First-principles data

Crystal  Space group  System  Theory  Remark  Result  experiment
α-beryllium monoxide  -  geometry optimized with r2SCAN  an optimally tuned hybrid  -  calculated energy gap 11.45 eV  band gap 10.6 eV (wurtzite)
wurtzite ZnS  P63mc  -  r2SCAN0  -  total (electronic + ionic) dielectric constant 7.9  ZnS (F-43m): static permittivity 8.9 (300 K, oscillator fit to infrared reflectivity)
YbAs (ytterbium monoarsenide)  Fm-3m, No. 225  -  revTPSS  -  bulk modulus B 63 GPa  bulk modulus 85 GPa (295 K, synchrotron powder X-ray diffraction under pressure)
scheelite-type barium tungsten oxide  I4_1/a, No. 88  -  LDA  the highest polar mode's  zone-center TO phonon frequency 813 cm⁻¹  -
Na3As-type trisodium antimonide  -  -  PBE  -  a 5.370 Å; cell parameter along the c axis 9.552 Å  a = 5.355, c = 9.496 Å (Na3As type)
cubic mercury difluoride  -  -  RPBE  -  volume 15.8 Å3/atom  volume 14.17 Å³/atom (diffraction)
InPS4  I-4  -  HSE06+D3  -  calculated smallest valence-to-conduction band separation at the same k-point 3.69 eV  band gap 3.44 eV
andradite (Ca3Fe2Si3O12)  -  -  revTPSS  -  a 12.104 Å  a = 12.051 Å (100 K, diffraction)